With r2SCAN+rVV10, we obtain for a (211) slab of SrSiAs2 [I-42d, No. 122] a γ_surf of 0.8 J/m^2. Calculations on Ni2Pt3Ag2 [I4/mmm, No. 139] with r2SCAN meta-GGA yield an elastic shear modulus of 65 GPa and a Young's modulus of 175 GPa. Calculations on MoSb2S [P-1, No. 2] with r2SCAN meta-GGA yield a theoretical electronic band gap of 0.0 eV. With r2SCAN+rVV10, we obtain for Mg2Tc(BF4)6 [R-3, No. 148] (remark: the magnetic order is undecided) a net magnetic moment μ of 0.2 Bohr magnetons per atom. Calculations on Sc3Rh4Al [R-3m, No. 166] with r2SCAN meta-GGA yield a net magnetic moment μ of 0.0 Bohr magnetons per atom. Calculations on Th2CAs [Fd-3m] with r2SCAN+rVV10 yield an elastic shear modulus of 70 GPa and a Young's modulus of 177 GPa. With HSE06 hybrid DFT, we obtain for LiGaZrSn2Ta2O13 [C2221, No. 20] a theoretical smallest direct gap of 3.93 eV, a theoretical band gap with SOC of 3.93 eV, a D_calc of 7.09 g/cm3 and an E_hull (compound itself excluded from the hull) of 46 meV per atom. With r2SCANh, we obtain for Ag24PdS7Br8 [P-1, No. 2] a cell volume per atom of 23 Å³ per atom. Calculations on Sm2HfN3 [C2/m] with r2SCAN meta-GGA yield a D_calc of 10.10 g/cm3, an E_hull (compound itself excluded from the hull) of 9 meV per atom and a D(EF) of 0.18 per eV per atom. With r2SCAN meta-GGA, we obtain for Li2Pt2Ga3Si [P-4m2, No. 115] an enthalpy of formation of -0.6 eV/atom. Calculations on Ga2Ti5N3 [R-3m, No. 166] with r2SCAN meta-GGA yield a K0 of 185 GPa. With HSE06 hybrid DFT, we obtain for T′-La2PdO4 [I4/mmm, No. 139] a cell volume per atom of 15 Å³ per atom. When it is measured, the volume is 14.82 Å³/atom (diffraction).